First-principles data

B11 AuTi; PET-OMat-S (machine-learned potential); volume per atom: 17.1 A^3/atom [measured: AuTi (Pm-3m): volume 17.23 Å³/atom (diffraction)]
η-Mn3N2 [I4/mmm], -0.8% uniaxial strain along [001]; DFT (r2SCAN); near-Fermi-level density of states (DOS, window half-width ≈ 0.4 eV): 0.307 states/eV per atom; highest Γ-point phonon frequency of the simulation cell: 656.9 cm⁻¹; maximum site-projected spin moment: 3.525 Bohr magnetons [measured: unstrained Mn3N2 (I4/mmm): ordered moment 3.4 μB (for Mn, 11 K, neutron powder diffraction)]
Sc3ZnGa2 [P4/mmm]; PET-OMat-S (machine-learned potential); C44: 72.53 GPa; Poisson's ratio ν_H in the Hill approximation: 0.304; aggregate compressional wave velocity V_P: 4.912 km/s; transverse sound velocity v_t of the polycrystalline aggregate: 2.607 km/s; Debye temperature (elastic): 325.9 K
InPtZrLi [#216], +2% biaxial strain in the (001) plane, other dimensions held; DD-PBE0; computed energy band gap: 1.18 eV
CdK2GeSe4 [#121]; r2SCAN+D3(BJ); lowest zone-centre optic mode frequency (negative when imaginary): 60.13 cm⁻¹; ⟨ε_∞⟩: 5.234; direction-averaged n(0): 2.288; birefringence Δn (n_e − n_o): 0.323
zirconium disulfide (ZrS2) [#166], on the lattice of ZrSe2; r2SCAN+rVV10; mean nearest-neighbour distance: 2.595 Å; mean S-site bond distance (CN = 3): 2.595 Å
ZnCd3Se3Te [#8]; DFT-PBEsol; transverse sound velocity v_t of the polycrystalline aggregate: 1.701 km/s; Debye temperature (elastic): 187.6 K
SnPb2Mg2S5 [#160], +2.4% uniaxial strain along [0001]; r2SCAN+rVV10+SOC; volume per atom: 22.5 A^3/atom
Ti5Ir4Al [P4/mmm]; LDA (VWN); near-Fermi-level density of states (DOS, window half-width ≈ 0.2 eV): 1.073 states/eV per atom
In3Ga5N6As2 [#156]; WC (remark: doubtful: it includes the strain energy of another functional's geometry); ΔE_f: -0.09 eV/atom
NbBiPb2O6 [#12]; r2SCAN+rVV10; harmonic mean of the directional hole effective masses: 0.485 m0
wolframite indium tantalate [#13]; hybrid DFT (HSE06); computed energy band gap: 5.32 eV
Mo4GeC2Sb [P-6m2]; optB88-vdW; computed energy band gap: 0.00 eV
Cd2ZnSe3 [#24]; DFT-PBEsol; energy of mixing ΔE_mix (reference states: ZnSe and CdSe, both in space group P6222): 10.44 meV per atom
Be2Si2As3P [#5]; DFT (LDA); volume per atom: 17.9 A^3/atom
HfWSi [P4/nmm]; r2SCAN-L; volume per atom: 16.9 A^3/atom
Zn3HgSTe3 [#38]; MACE-MPA-0 (machine-learned potential); volume per atom: 29.0 A^3/atom
ZnAgRuV [#216], on the lattice of VRuRhZn; EV93; near-Fermi-level density of states (DOS, window half-width ≈ 0.2 eV): 0.880 states/eV per atom; average Fermi velocity: 2.992 10⁵ m/s; spin polarization near the Fermi level: 26.25 %; maximum site-projected spin moment: 1.108 Bohr magnetons
LuNaPo2 [#166]; DFT (r2SCAN); computed energy band gap: 1.41 eV
A15 niobium-germanium; HISS+SOC; computed energy band gap: 0.00 eV [measured: band gap 0 eV (a metal, no gap)]
Al7ZnSr2 [#115]; HSE12; near-Fermi-level density of states (DOS, window half-width ≈ 0.2 eV): 0.184 states/eV per atom
CrNb3C4 [#221]; SevenNet-0 (machine-learned potential) (remark: without LO-TO splitting); highest phonon wavenumber at q = 0 (without LO–TO splitting): 495 cm⁻¹
ZnCuMg4 [#97]; HISS; near-Fermi-level density of states (DOS, window half-width ≈ 0.4 eV): 0.293 states/eV per atom
Sn3Ge3S2Te4 [#8]; AM05 (remark: doubtful: the gap is so narrow that the bands may be inverted); harmonic mean of the directional hole effective masses: 0.141 m0